We ran r2SCAN meta-GGA on intermetallic Ag5Pt [Pmmm] (remark: without LO-TO splitting) and found that its highest zone-center phonon is 170 cm-1.

When GaAlAsSb [R3m] is calculated with DFT (PBEsol), the formation energy is -0.2 eV/atom.

We ran r2SCAN meta-GGA on VMoSi3Ge [Cm] (+1.5% isotropic strain within the (100) plane) (remark: without LO-TO splitting) and found that its highest zone-center phonon is 403 cm-1.

We ran r2SCAN meta-GGA on Al5As3Sb2 [Imm2] and found that its calculated smallest direct gap is 1.056 eV.

We ran OFR2 on intermetallic MgZrPdCu [F-43m] and found that its formation energy is -0.4 eV/atom.

When intermetallic CoNi3Ag2 [P2/m] (lattice fixed to that of CoNi3Cu2) is calculated with DFT (PBEsol), the calculated band gap is 0.0 eV.

When potassium cadmium zinc fluoride (K2CdZnF6) [Fm-3m] is calculated with DFT (PBEsol), the static dielectric constant is 18.

When WC-type NbN [P-6m2] is calculated with rev-vdW-DF2, the volume is 11 Å³/atom. As measured, it has a volume of 10.44 Å³/atom (diffraction).

When B4 MgSe (+2.4% isotropic strain within the (10-10) plane) is calculated with DFT-LDA, the energy relative to the unstrained cell is 6.157 meV/atom and the mean in-plane stress, positive in tension is 1.590 GPa.

We ran HSE06 hybrid DFT on barium molybdenum oxide (Ba3MoO6) [C2/m] and found that its formation energy is -2.6 eV/atom.

When TlPbTeBr [R3m] is calculated with WC, the calculated smallest direct gap is 0.956 eV.

When ZrTaSe2Te2 [P3m1] is calculated with DFT-LDA, the formation energy is -0.8 eV/atom.

We ran GFN1-xTB (tight binding) on sodium silver chloride (NaAg4Cl5) [I4/mmm] (uniaxial ε_[001] = +1.5%, ε_⊥ = 0) and found that its energy relative to the unstrained cell is 1.293 meV/atom and its uniaxial stress, positive in tension is 1.276 GPa.

When vanadium aluminum carbide (V6Al2C) [Immm] is calculated with r2SCAN meta-GGA, the bulk modulus is 194 GPa.

When lead tin telluride (PbSnTe2) [Pmmn] is calculated with r2SCAN meta-GGA, the density is 7.174 g/cm³, the mean distance to the nearest neighbour is 3.194 Å, the lattice constant a is 4.557 Å, the lattice constant b is 6.466 Å, the lattice constant c is 9.130 Å and the mean distance from the Te site to its 6 nearest neighbours is 3.228 Å.

When FeCo4Ni [P3m1] is calculated with LAK, the magnetic moment is 1.8 μB/atom.

We ran HSE06 hybrid DFT on NaCuHgSnSe4 [I-4] and found that its calculated smallest direct gap is 0.972 eV.

When SO2 [Aea2] is calculated with HSE06+D3(BJ), the volume is 18 Å³/atom. As measured, it has a volume of 18.45 Å³/atom (143 K, diffraction).

We ran optPBE-vdW on barium iridium fluoride (BaIrF6) [R-3m] and found that its formation energy is -2.6 eV/atom.

When intermetallic Pt5Au [P4/mmm] (at 5 GPa) is calculated with PET-OMAD-S (machine-learned potential), the lowest optical phonon at the zone centre (negative if imaginary) is 45.91 cm⁻¹.

When Au2Tl2I3Br5 [P1] (+3% (001) biaxial strain, out-of-plane dimension fixed) is calculated with SCAN+rVV10, the calculated band gap is 0.9 eV.

We ran PBEsol+D3 on Ba3Sb2O8 [R-3m] (+1.2% isotropic strain within the (0001) plane) and found that its energy relative to the unstrained cell is 1.737 meV/atom and its mean in-plane stress, positive in tension is 1.311 GPa.

We ran DFT-LDA on MgCdSeS [Cc] and found that its electron effective mass is 0.15 m_e.

When Zn5SSe4 [R3m] (+2.4% isotropic strain within the (11-20) plane) is calculated with DFT (PBEsol), the volume is 22 Å³/atom.